Within r2SCAN, tetragonal Li2RuSc3 (P4/mmm, no. 123) is found to have a D(E) averaged from about 0.4 eV below to about 0.4 eV above E_F of 0.760 states/eV per atom, an electron spin polarization in an energy window around E_F of 17.45 %, a highest Γ-point phonon frequency of the simulation cell of 328.7 cm^-1 and a maximum spin magnetic moment on a single atom of 0.637 Bohr magnetons.
thortveitite-type Ca2As2O7 (C2/m) was studied in r2SCAN, where its computed bandgap energy equals 4.5 eV.
monoclinic Ge6Se2Te3S (C2, no. 5) was studied in r2SCAN (remark: doubtful), where its average electron effective mass equals 0.18 m_e.
YScLu4Ta2O14 (C2/m) was studied in r2SCAN, where its formation energy from the elements equals -3.6 eV per atom.
Within CHGNet 0.3.0+D3(BJ) (machine-learned potential), orthorhombic copper germanate (-1.5% [010] uniaxial strain) (remark: not the ground state) is found to have a volume per atom of 12 Å³/atom. Measurements on unstrained CuGeO3 (Pmma) find a volume of 11.98 Å³/atom (diffraction).
monoclinic ordered Cd0.5Zn0.5Al1.5In0.5O4 (Cm, no. 8) was studied in PBEsol, where its average electron effective mass equals 0.27 m_e.
KRbLaYTe4 (P2/m) (+1.6% biaxial strain in the (001) plane, other dimensions held) was studied in HSE06 (remark: without LO-TO splitting), where its maximum zone-center phonon frequency (no LO-TO splitting) equals 159 cm^-1.
Within r²SCANh, Zn3SSeTe (Cm) (+1.12% shear strain between [001] and [010]) is found to have a computed bandgap energy of 2.2 eV.
hexagonal Ni3Mo4 (P6/mmm, no. 191) was studied in HSE06, where its D(E) averaged from about 0.2 eV below to about 0.2 eV above E_F equals 0.759 states/eV per atom.
monoclinic Al4N3P (Cm, no. 8) (applied [010]–[100] shear of +1.5%) was studied in HSE06, where its computed smallest direct gap equals 1.298 eV, its strain energy equals 0.805 meV per atom and its shear stress σ_s equals 1.370 GPa.
Within r²SCAN+rVV10, Mn2Fe2HfZrSi4 (C222) (+5.4% shear strain between [010] and [001]) is found to have a computed bandgap energy of 0.0 eV.
Within PBEsol, monoclinic ordered Si0.5Ge2.5P4 (Cc, no. 9) is found to have a formation energy from the elements of 0.1 eV per atom.
cubic Cu3Li (Pm-3m, no. 221) (applied [110]–[001] shear of +2.4%) was studied in PBEsol, where its lowest zone-centre optic mode frequency (negative when imaginary) equals 171.6 cm^-1.
cubic Al2Cd (Fm-3m, no. 225) was studied in vdW-DF (remark: without LO-TO splitting), where its maximum zone-center phonon frequency (no LO-TO splitting) equals 183 cm^-1.
Within r2SCAN, SrCaPt2Ga4 (Amm2) is found to have a λ_ep of 0.466 and a mean free path of electrons at room temperature of 6.382 nm.
orthorhombic CuZnSb2 (Amm2, no. 38) was studied in PBEsol, where its D(E) averaged from about 0.2 eV below to about 0.2 eV above E_F equals 0.320 states/eV per atom, its Fermi velocity averaged over the Fermi surface equals 9.608 10⁵ m/s, its G_H equals 24.50 GPa, its aggregate Young's modulus Y (VRH) equals 63.91 GPa, its ħω_p (directional average) equals 6.741 eV and its mean ρ_0 × λ over crystal directions equals 12.42 10⁻¹⁶ Ω m².